DFT results

CsKPdH4 (space group I-4m2), (100) surface, 9.1 Å film by r²SCAN+D3(BJ)-ATM -> ionization potential 4.50 eV
Hf$_2$S$_3$Te (space group C2/m, monoclinic), 2D sheet, 4 layers by r²SCAN+D3(BJ) -> ionization potential 5.17 eV
(001) Ba$_2$PN$_3$ surface (space group P-1, triclinic), 18.8 Å film by HISS+SOC -> ionization potential 4.06 eV
(110) Cd$_2$OSe surface (space group Cmc2$_1$, orthorhombic), 7.2 Å film by r2SCAN (remark: doubtful: the cells may differ in a second way, such as a distortion that only some of them made, so their differences needn't come from the stated change) -> ionization potential 6.05 eV
SbSeCl (space group R-3m, rhombohedral), 2D sheet, 3 layers by HSE12+SOC (remark: doubtful) -> ionization potential 6.89 eV
AgSbS2 (space group Pnma), (100) surface, 9.3 Å film by HSE06 -> ionization potential 6.08 eV
(11-20) BiKSSe surface (space group R3m, rhombohedral), 4.2 Å film by HSE12s -> ionization potential 4.98 eV
BaMgO2 (space group Pnma), (010) surface, 8.7 Å film by LDA -> ionization potential 3.52 eV
In$_2$GaAs$_3$ (indium gallium arsenide) (space group C222$_1$, orthorhombic), (110) face, 11.3 Å film by HSEsol -> ionization potential 4.99 eV
(110) alpha-PbO2-type SnO$_2$ surface (space group Pbcn, orthorhombic), 3.7 Å film by HSE06 -> ionization potential 8.87 eV [expt.: SnO2 (P42/mnm): ionisation energy 8.6 eV]
(001) Sr$_5$Se$_4$Te surface (space group I4/m, tetragonal), 12.6 Å film by HSEsol -> ionization potential 5.09 eV
Pb4SnTe5 (space group I4/mmm), (100) surface, 9.1 Å film by r2SCAN -> ionization potential 4.67 eV
Cs$_2$NpBr$_6$ (cesium neptunium bromide) (space group Fm-3m, cubic), (111) face, 12.7 Å film by PBEsol+SOC -> ionization potential 4.89 eV
CaHgBr2 (space group R-3m), (11-20) surface, 4.1 Å film by PBEsol -> ionization potential 5.63 eV
SrSnO3 (space group R-3c), (11-20) surface, 5.8 Å film by r²SCAN+D3(BJ)-ATM -> ionization potential 5.81 eV [expt.: SrSnO3 (Pnma): ionisation energy 7.923 eV (film, 11 nm, in situ UPS)]
(11-20) Zn$_3$CdS$_2$Te$_2$ surface (space group P3m1, trigonal), 8.3 Å film by r²SCAN+SOC -> ionization potential 5.61 eV
(110) CdCaBaPAs surface (space group Cmc2$_1$, orthorhombic), 12.7 Å film by PBEsol -> ionization potential 2.99 eV
In$_2$Sb$_4$Te$_9$ (space group Cm, monoclinic), 2D sheet, 2 layers by sX-LDA (remark: doubtful) -> ionization potential 5.49 eV
Cs$_4$RhO$_4$ (cesium rhodium oxide) (space group C2/m, monoclinic), (010) face, 13.2 Å film by mBEEF -> ionization potential 3.62 eV
SrO$_3$ (strontium oxide) (space group Aea2, orthorhombic), (100) face, 11.7 Å film by PBEsol -> ionization potential 4.06 eV
(110) Ga$_2$Si$_2$O$_7$ surface (space group C2/m, monoclinic), 4.8 Å film by r2SCAN -> ionization potential 8.14 eV
GaAl$_4$N$_5$ (gallium aluminum nitride) (space group I4/m, tetragonal), (110) face, 9.1 Å film by vdW-DF3-opt2 -> ionization potential 5.13 eV
SrMg$_2$As$_2$ (strontium magnesium arsenide) (space group P-3m1, trigonal), (10-11) face, 16.9 Å film by PBEsol -> ionization potential 3.85 eV
ZrSn$_2$Se$_6$ (zirconium tin selenide) (space group R-3, rhombohedral), 2D sheet, 2 layers by rVV10 (remark: doubtful: the cells may differ in a second way, such as a distortion that only some of them made, so their differences needn't come from the stated change) -> ionization potential 6.13 eV
Li$_5$CuO$_4$ (lithium copper oxide), (100) thin film, about 10 Å thick (on the ordered crystal's own axes) by HSE06 -> ionization potential 5.29 eV
Ge3S2I2 (space group C2/m), sheet, 1 layer by rVV10 -> ionization potential 5.58 eV
Li$_3$As (lithium arsenide) (space group P6$_3$/mmc, hexagonal), (0001) face, 7.8 Å film by rev-vdW-DF2 -> ionization potential 3.14 eV
(11-20) Pb$_3$Mg$_2$S$_4$Se surface (space group R-3m, rhombohedral), 6.0 Å film by PBEsol -> ionization potential 4.58 eV
(010) arsenopyrite-type FeAsTe surface, 6.0 Å film by PBEsol -> ionization potential 4.93 eV
(010) CdCs$_2$AsH surface (space group P2$_1$/m, monoclinic), 6.7 Å film by LDA -> ionization potential 2.47 eV
Hf$_2$S$_3$Se (space group P2$_1$/m, monoclinic), 2D sheet, 2 layers by HSE06+D3 -> ionization potential 6.57 eV
NaO2Cl (space group C2/c), (100) surface, 11.6 Å film by HSE06 -> ionization potential 6.20 eV